DFT results

## C3GeSi4 [P-43m, cubic], neutral silicon-on-germanium antisite (Si_Ge), 32-atom cell
DFT (PBEsol) results
average nearest-neighbor outward relaxation at the defect site: -0.018 Å
maximum host-atom displacement: 0.018 Å

## CrMnTe2 (chromium manganese telluride) [P-3m1, trigonal], (10-10) face, 14.2 Å film
DFT (PBEsol) results
net spin moment: 1.83 Bohr magnetons per atom

## Y2ScInN4 (yttrium scandium indium nitride) [I4/mmm, tetragonal], (100) face, 11.9 Å film
DFT-LDA results
remark: doubtful: it includes the strain energy of another functional's geometry
surface energy σ: 1.23 J/m²

## phenacite-type Ge3N4, (0001) face, 7.7 Å film
DFT (PBEsol) results
ionization potential (IP): 6.00 eV

## thortveitite-type O7Si2Y2, (110) face, 16.1 Å film
DFT (PBEsol) results
ionization potential (IP): 6.38 eV

## ZrTiC2 (zirconium titanium carbide) [P4/mmm, tetragonal]
r2SCAN meta-GGA results
near-Fermi-level density of states (DOS, window half-width ≈ 0.4 eV): 0.141 states/eV per atom

## Ge5Si3Sn2 [Cm, monoclinic]
rSCAN results
conduction-band effective mass: 0.13 mₑ

## 3C-AlN, (110) face, 9.3 Å film
DFT (PBEsol) results
remark: doubtful: it includes the strain energy of another functional's geometry
surface energy σ: 2.46 J/m²

## intermetallic Li2PdAl [F-43m, cubic], (110) face, 8.6 Å film
DFT (PBEsol) results
remark: doubtful: it includes the strain energy of another functional's geometry
surface energy σ: 1.10 J/m²

## zinc blende CdSe
DFT (PBE) results
direction-averaged hole mass m_h (harmonic mean): 0.143 mₑ
Voigt–Reuss–Hill shear modulus: 15.35 GPa
Young's modulus (Voigt–Reuss–Hill average): 41.40 GPa
stiffness matrix element C11: 57.53 GPa
stiffness matrix element C12: 39.69 GPa
stiffness matrix element C44: 22.07 GPa
experiment: CdSe (F-43m): Young's modulus 53 GPa (film, on GaSb (211)B substrate, nanoindentation); CdSe (P63mc): hole mass 0.6 m_e (density-of-states), shear modulus 15.3 GPa

## As3Ga4InSb2 [Imm2, orthorhombic], (010) face, 6.4 Å film
DFT (PBE) results
surface energy σ: 0.50 J/m²

## Cl3PY2 [P4/mmm, tetragonal]
MACE-MPA-0 (machine-learned potential) results
V/N: 27.8 Å^3/atom

## wurtzite CdTe [P63mc, hexagonal], (11-20) face, 7.0 Å film
PBEsol+D3(BJ) results
surface energy σ: 0.48 J/m²

## Td-WSe2 [Pmn21]
PBE+D3(BJ) results
a-axis lattice constant: 3.289 Å
cell parameter along the b axis: 5.906 Å
unit-cell edge length c: 12.62 Å

## spinel MgO4Rh2 [Fd-3m, cubic], copper-on-magnesium substitution (Cu_Mg), 1 in 8
B3LYP results
remark: doubtful: the step to a band edge, which was taken from another method's bands, may not hold here
calculated electronic gap between occupied and empty levels: 1.115 eV

## intermetallic FeCo4 [Immm, orthorhombic], (001) face, 18.9 Å film
DFT (PBE) results
near-Fermi-level density of states (DOS, window half-width ≈ 0.2 eV): 1.036 states/eV per atom
spin polarization around the Fermi energy: -68.91 %
highest spin magnetic moment among all atomic sites: 2.615 μB

## TaSiC2 [R3m]
PET-OMat-S (machine-learned potential) results
Voigt–Reuss–Hill shear modulus: 88.46 GPa
Young's modulus (Voigt–Reuss–Hill average): 230.2 GPa
stiffness matrix element C11: 353.5 GPa
stiffness matrix element C12: 111.8 GPa
stiffness matrix element C13: 101.2 GPa
stiffness matrix element C33: 400.9 GPa

## BiSbTe3 [P2/m, monoclinic], 2D sheet, 2 layers
PBE+D3(BJ) results
calculated VBM–CBM gap: 0.45 eV

## CdZn3Te4 (cadmium zinc telluride) [Pm, monoclinic]
DFT (PBEsol) results
remark: doubtful
orientationally averaged electronic relative permittivity ε_r,∞: 8.788
polarization-averaged long-wavelength refractive index: 2.965

## Nb2CS2 [R-3m], Ta substituting for Nb, 25% Ta
PBE+D3(BJ) results
near-Fermi-level density of states (DOS, window half-width ≈ 0.4 eV): 0.283 states/eV per atom

## intermetallic YSn3 [Pm-3m, cubic], (111) face, 13.3 Å film
PET-MAD-S 1.6 (machine-learned potential) results
surface energy σ: 0.45 J/m²

## Bi3SbSe2Te4 [Cm], Sn substituting for Bi (site 3 of 3), 1 in 9
PBE+D3(BJ) results
a-axis lattice constant: 7.388 Å
cell parameter along the b axis: 4.261 Å
unit-cell edge length c: 19.84 Å
average nearest-neighbor distance at the 6-coordinate dopant site: 3.087 Å
per-atom volume change ΔV/V_0: -0.743 %

## Y2O3 (yttrium oxide) [P21/m, monoclinic]
SevenNet-0 (machine-learned potential) results
V/N: 14.1 Å^3/atom
experiment: Y2O3 (Ia-3): volume 14.91 Å³/atom (diffraction)

## HfZrN2 [P-6m2], (11-20) surface, 7.9 Å film
DFT (PBE) results
work function: 3.83 eV